DFT results

ideal beta-cristobalite GeO$_{2}$ (space group Fd-3m, #227)
functional: r2SCAN+rVV10
cell volume per atom: 20.6 Å3/atom
expt.: GeO2 (P42/mnm): volume = 9.20 Å³/atom (diffraction)

NaSrSb (space group F-43m)
functional: TM
cell volume per atom: 36.3 Å3/atom

orthorhombic AgAlSeTe (space group I2$_{1}$2$_{1}$2$_{1}$, #24)
functional: LDA
cell volume per atom: 26.5 Å3/atom

orthorhombic CuAuMg6Zn4 (space group Imm2, orthorhombic)
functional: PBEsol
cell volume per atom: 16.9 Å3/atom

Ge5C (space group Imm2)
functional: PET-OMat-S (machine-learned potential)
cell volume per atom: 19.3 Å3/atom

trigonal HfZrTiSe$_{6}$ (space group P3m1, #156)
functional: r2SCAN+D3(BJ)
cell volume per atom: 24.2 Å3/atom

4H-SnS$_{2}$ (space group P6$_{3}$mc, #186), (0001)-plane biaxial strain: -1%
functional: LDA
cell volume per atom: 21.7 Å3/atom

Ti3NbAl2Ru6 (space group C2/m)
functional: PBEsol
cell volume per atom: 14.0 Å3/atom

rhombohedral InGa$_{4}$PAs$_{4}$ (space group R3m, #160)
functional: r2SCAN+D4
cell volume per atom: 23.1 Å3/atom

monoclinic SnGe$_{3}$C$_{2}$ (space group Cm, #8), P = 8 GPa
functional: SevenNet-0 (machine-learned potential)
remark: doubtful: it relaxed to a cell whose proportions differ from the given one's by over 8%
cell volume per atom: 15.5 Å3/atom

trigonal Se (space group P3$_{1}$21, #152)
functional: r2SCAN+D3(BJ)
remark: doubtful: it relaxed to a cell whose proportions differ from the given one's by over 8%
cell volume per atom: 27.0 Å3/atom
expt.: volume = 26.10 Å³/atom (diffraction)

orthorhombic Sc$_{2}$ZrN (space group Immm, #71)
functional: HSE06
cell volume per atom: 18.3 Å3/atom

tetragonal ScTi$_{2}$InN (space group P4/mmm, #123)
functional: r2SCAN
cell volume per atom: 15.7 Å3/atom

orthorhombic KAlS$_{2}$ (space group Ama2, #40)
functional: HSE06
cell volume per atom: 30.4 Å3/atom

SnZnSe2 (space group R3m), at 1 GPa
functional: LDA
cell volume per atom: 24.9 Å3/atom

orthorhombic SrN$_{6}$ (space group Fddd, #70)
functional: r2SCAN
cell volume per atom: 14.9 Å3/atom

Y3In (space group P4/mmm)
functional: r2SCAN
cell volume per atom: 30.3 Å3/atom

NbW (space group Cmmm)
functional: AM05
cell volume per atom: 16.4 Å3/atom

orthorhombic NiSi (space group Pmmn, #59)
functional: PET-OMAD-S (machine-learned potential)
cell volume per atom: 11.3 Å3/atom
expt.: NiSi (Pnma): volume = 12.09 Å³/atom (diffraction)

rhombohedral MgCd$_{3}$SSe$_{3}$ (space group R3m, #160), (0001)-plane biaxial strain: +1%
functional: HSE06
cell volume per atom: 27.8 Å3/atom

tetragonal Ti$_{2}$Au (space group I4/mmm, #139)
functional: vdW-DF-cx
cell volume per atom: 16.6 Å3/atom

monoclinic NbOI$_{2}$ (space group C2, #5)
functional: r2SCAN+D3(BJ)
cell volume per atom: 27.3 Å3/atom

monoclinic Rh$_{3}$Pt$_{6}$ZnCd$_{2}$ (space group C2/m, #12)
functional: r2SCAN
cell volume per atom: 15.2 Å3/atom

triclinic Cs$_{3}$RbTlBr$_{5}$ (space group P1, #1)
functional: PBEsol
cell volume per atom: 43.0 Å3/atom